Zn4B6O12Se (I-43m): calculated and measured properties

Volume
- experiment: 9.85 Å³/atom (120 K, diffraction)
- experiment: 9.85 Å³/atom (100 K, diffraction)
- experiment: 9.85 Å³/atom (40 K, diffraction)
- experiment: 9.86 Å³/atom (220 K, diffraction)
- calculated, HSE06: 9.85 Å³/atom
- calculated, r2SCAN+rVV10: 9.76 Å³/atom
- calculated, r²SCAN: 9.82 Å³/atom

Band gap
- experiment: 4.42 eV (optical)
- calculated, HSE06: 6.20 eV
- calculated, r2SCAN+rVV10: 5.10 eV
- calculated, G0W0@r2SCAN: 7.27 eV
- calculated, DD-r2SCANH with spin-orbit coupling: 7.62 eV
- calculated, GW (G0W0@r2SCAN): 7.21 eV
- calculated, r²SCAN: 5.12 eV